First-principles data

Within r2SCAN meta-GGA, hexagonal NbAl5 (P6_322) is found to have a phonon-limited in-plane resistivity ρab at 300 K of 68.82 uOhm cm, a phonon-limited resistivity along the c axis at 300 K of 50.68 uOhm cm, an electron-phonon coupling constant λ of 0.842 and an electron mean free path λ (300 K) of 3.547 nm.

Within r2SCAN meta-GGA, tetragonal Ti2Ta2N3 (I4/mmm) is found to have a phonon-limited in-plane resistivity ρab at 300 K of 39.13 uOhm cm, a phonon-limited resistivity along the c axis at 300 K of 50.41 uOhm cm, an electron-phonon coupling constant λ of 0.804 and an electron mean free path λ (300 K) of 3.054 nm.

Within r2SCAN meta-GGA, tetragonal Mg5PdIn (P4/mmm) is found to have a phonon-limited in-plane resistivity ρab at 300 K of 6.571 uOhm cm, a phonon-limited resistivity along the c axis at 300 K of 8.717 uOhm cm, an electron-phonon coupling constant λ of 0.255 and an electron mean free path λ (300 K) of 19.63 nm.

trigonal Mo3TiC2Ge2 (P3m1) was studied in r2SCAN meta-GGA, where its phonon-limited in-plane resistivity ρab at 300 K equals 36.04 uOhm cm, its phonon-limited resistivity along the c axis at 300 K equals 65.17 uOhm cm, its electron-phonon coupling constant λ equals 0.784 and its electron mean free path λ (300 K) equals 3.258 nm.

Within DFT (PBEsol), hexagonal NbPd3 (P6_3/mmc) is found to have a phonon-limited in-plane resistivity ρab at 300 K of 19.80 uOhm cm, a phonon-limited resistivity along the c axis at 300 K of 40.54 uOhm cm, an electron-phonon coupling constant λ of 0.367 and an electron mean free path λ (300 K) of 9.237 nm.

Experimentally, unstrained Ag (Fm-3m) has a resistivity of 1.59 μΩ cm (bulk) and an electron–phonon coupling constant of 0.11 (tunnelling). Within DFT (PBEsol), face-centered cubic Ag (biaxially strained by -1.5% in the (111) plane) is found to have a phonon-limited in-plane resistivity ρab at 300 K of 1.507 uOhm cm, a phonon-limited resistivity along the c axis at 300 K of 1.585 uOhm cm, an electron-phonon coupling constant λ of 0.117 and an electron mean free path λ (300 K) of 55.89 nm.

RuNi (P3m1) was studied in DFT (PBEsol), where its phonon-limited in-plane resistivity ρab at 300 K equals 16.51 uOhm cm, its phonon-limited resistivity along the c axis at 300 K equals 30.83 uOhm cm, its electron-phonon coupling constant λ equals 0.534 and its electron mean free path λ (300 K) equals 3.256 nm.

Within r2SCAN meta-GGA, VIr3 (P63/mmc) is found to have a phonon-limited in-plane resistivity ρab at 300 K of 14.10 uOhm cm, a phonon-limited resistivity along the c axis at 300 K of 9.342 uOhm cm, an electron-phonon coupling constant λ of 0.253 and an electron mean free path λ (300 K) of 12.95 nm.

In experiments on unstrained Ti3C2Ge (P63/mmc), the resistivity is 28.6 μΩ cm (ceramic) and the resistivity is 26 μΩ cm (295 K). Within r2SCAN meta-GGA, Ti3C2Ge (P63/mmc) (-0.8% biaxial strain in the (0001) plane) is found to have a phonon-limited in-plane resistivity ρab at 300 K of 15.10 uOhm cm, a phonon-limited resistivity along the c axis at 300 K of 21.38 uOhm cm, an electron-phonon coupling constant λ of 0.286 and an electron mean free path λ (300 K) of 10.06 nm.

Within r2SCAN meta-GGA, tetragonal Ti2Ni2GeSi (P4mm) (remark: doubtful) is found to have a phonon-limited in-plane resistivity ρab at 300 K of 36.78 uOhm cm, a phonon-limited resistivity along the c axis at 300 K of 44.66 uOhm cm, an electron-phonon coupling constant λ of 0.155 and an electron mean free path λ (300 K) of 8.767 nm.

BaMgZn2Al2 (P-3m1) was studied in r2SCAN meta-GGA, where its phonon-limited in-plane resistivity ρab at 300 K equals 25.49 uOhm cm, its phonon-limited resistivity along the c axis at 300 K equals 49.32 uOhm cm, its electron-phonon coupling constant λ equals 0.556 and its electron mean free path λ (300 K) equals 6.287 nm.

tetragonal Sr2Ag (I4/mmm) (same cell size and shape as Ba2Ag) was studied in DFT (PBEsol), where its phonon-limited in-plane resistivity ρab at 300 K equals 28.09 uOhm cm, its phonon-limited resistivity along the c axis at 300 K equals 23.86 uOhm cm, its electron-phonon coupling constant λ equals 0.377 and its electron mean free path λ (300 K) equals 7.393 nm.